VWMoPd (space group P4mm), P4mm ordered phase, 29% dissimilar pairs
functional: HISS
computed E_gap: 0.00 eV

MgZn5S6 (space group C222)
functional: evGW0@PBEsol
computed E_gap: 3.69 eV

Y7Ir2Te2 (space group Imm2), +1.5% biaxial strain in the (010) plane
functional: LDA
computed E_gap: 0.00 eV

MgLa2SnO6 (space group R-3)
functional: DSH
computed E_gap: 7.04 eV

ordered GeS0.5Se0.5 (space group Pmn21), +1.6% biaxial strain parallel to (010)
functional: r2SCAN+rVV10
computed E_gap: 1.36 eV
measured: unstrained GeS0.5Se0.5 (alloy, Pnma): band gap = 1.38 eV (polarised absorption and photoreflectance)

Sc3CrN (space group Pm-3m)
functional: LDA+SOC
remark: not the ground state
computed E_gap: 0.00 eV

Ti2ZrSe2Te4 (space group P3m1)
functional: MS-B86bl
computed E_gap: 0.00 eV

HfS3 (space group Cmcm), +2% biaxial strain parallel to (010)
functional: r²SCAN
computed E_gap: 1.37 eV
measured: unstrained HfS3 (ZrSe3 type, P21/m): optical gap = 1.95 eV (diffuse reflectance spectroscopy)